First-principles data

cubic ordered Cd0.75Zn0.25S (space group P-43m) by DD-RSH-CAM with spin-orbit coupling -> calculated band gap 2.90 eV
tetragonal La2HgSb4 (lanthanum mercury antimonide) (space group P-4m2) by r2SCAN+rVV10 -> calculated band gap 0.00 eV
MgCd3Te4 (space group P-4m2) by hybrid DFT (HSE06) -> calculated band gap 1.95 eV
cubic AgIr2S4 (silver iridium sulfide) (space group Fd-3m) by DFT (r2SCAN) -> calculated band gap 0.00 eV
tetragonal PbThV2O8 (lead thorium vanadium oxide) (space group I-4m2) by hybrid DFT (HSE06) -> calculated band gap 3.41 eV
Cu16Al15SbSe16S16 (space group C2) by HSEsol -> calculated band gap 1.81 eV
tetragonal BaSr2SiO5 (space group I4/mcm) by hybrid DFT (HSE06) -> calculated band gap 5.43 eV
tetragonal MgBe15Ge16P32 (space group P-4) by hybrid DFT (HSE06) -> calculated band gap 1.64 eV
β-CdP2 (space group P4_32_12) by hybrid DFT (HSE06) -> calculated band gap 2.15 eV; vs measured: band gap = 2.06 eV (single crystal, 300 K)
tetragonal NaZn2GaTe4 (sodium zinc gallium telluride) (space group I-42m) by hybrid DFT (HSE06) -> calculated band gap 1.87 eV
monoclinic Sb2Te3 (space group C2/m) by r2SCAN+D4 -> calculated band gap 0.42 eV; vs measured: Sb2Te3 (phase not stated): band gap = 0.3 eV (approximate value, p-type)
orthorhombic GeS (space group Pnma), start: r²SCAN by GW (G₀W₀@r2SCAN) -> calculated band gap 1.83 eV; vs measured: band gap = 1.6 eV
trigonal K4Hf5O12 (potassium hafnium oxide) (space group P-3m1) by hybrid DFT (HSE06) -> calculated band gap 4.72 eV
BiIn3S6 (space group P21/m) by r2SCAN+rVV10 -> calculated band gap 1.90 eV
Na3Sr3Bi2P (space group P-62m) by DD-r2SCANH with spin-orbit coupling -> calculated band gap 1.29 eV
tetragonal Ag16CdZn7Si8Se32 (space group I-4) by r2SCANh -> calculated band gap 1.98 eV
K4ZnAs2 (space group R-3m) by r2SCAN+rVV10 -> calculated band gap 1.11 eV
Ca2YBiO6 (space group P21/c) by G0W0 with spin-orbit coupling -> calculated band gap 4.43 eV
ThOSe (space group P4/nmm) by hybrid DFT (HSE06) -> calculated band gap 1.55 eV; vs measured: band gap = 1.65 eV (single crystal, single-crystal optical absorption)
Ti3CBi (space group Cmcm) by DFT (r2SCAN) -> calculated band gap 0.00 eV
triclinic CuC3N3H4Br (space group P-1) by r2SCAN+D4 -> calculated band gap 2.48 eV
monoclinic ordered RuSe0.5S1.5 (space group P2_1) by hybrid DFT (HSE06) -> calculated band gap 1.50 eV
trigonal Li3NdP2 (lithium neodymium phosphide) (space group P-3m1) by hybrid DFT (HSE06) (remark: 4f levels left out) -> calculated band gap 0.63 eV
Ag2CdO4 (space group I41/a) by hybrid DFT (HSE06) -> calculated band gap 2.15 eV
monoclinic Y8Sc23TcO48 (yttrium scandium technetium oxide) (space group P2) by hybrid DFT (HSE06) -> calculated band gap 2.27 eV
monoclinic Mg3Te2Se (space group Cc) by r2SCAN+rVV10 -> calculated band gap 2.94 eV
Pd4PbSnBi2 (space group Cm) by r2SCAN+rVV10 -> calculated band gap 0.00 eV
cubic Ba24W6AsBrO48 (space group Fm-3m), treated as non-magnetic by hybrid DFT (HSE06) -> calculated band gap 3.88 eV
monoclinic Sr2LuBiO6 (strontium lutetium bismuth oxide) (space group P2_1/c) by hybrid DFT (HSE06) -> calculated band gap 3.60 eV
triclinic ordered GeTe0.875S0.125 (space group P-1) by hybrid DFT (HSE06) -> calculated band gap 0.81 eV
trigonal MgGeTeO6 (space group P312) by hybrid DFT (HSE06) -> calculated band gap 4.86 eV
cubic Mg24Zn7SnTe32 (magnesium zinc tin telluride) (space group P-43m) by HSEsol -> calculated band gap 1.55 eV